At the r²SCAN level, Zr3TiSi4 in Pm shows a density of states within about 0.2 eV of the Fermi energy of 0.263 states/eV per atom.
At the LDA level, S4SnW in #156 (using the WSnSe4 cell parameters) shows a density of states within about 0.2 eV of the Fermi energy of 0.348 states/eV per atom.
At the Stillinger-Weber (force field) level, SSeZn2 in #156 (pressurized to 1.5 GPa) shows an atomic volume of 21.1 Å³ per atom.
At the RPBE level, N2OTi2Zr in #107 (+1.5% biaxial strain parallel to (100), zero out-of-plane strain) shows a density of states within about 0.2 eV of the Fermi energy of 0.528 states/eV per atom, a strain energy of 7.280 meV/atom and a mean in-plane stress σ_∥ (positive = tensile) of 6.778 GPa.
According to GGA-PBEsol, tetragonal O2Zr ((001) in-plane biaxial strain of -0.5%) has a strain energy of 1.134 meV/atom and a mean in-plane stress σ_∥ (positive = tensile) of -2.894 GPa.
At the LDA level, H2Pb in #136 (pressurized to 16 GPa) shows a density of states within about 0.2 eV of the Fermi energy of 0.131 states/eV per atom.
According to SevenNet-l3i5+D3(BJ) (machine-learned potential), B1 OZn has an atomic volume of 10.0 Å³ per atom. Experiment gives OZn (P63mc) a volume of 11.90 Å³/atom (298 K, diffraction).
According to GGA-PBE, C4Cr4Pr in #86 has a lattice parameter a of 7.120 Å and a unit-cell parameter c of 3.772 Å.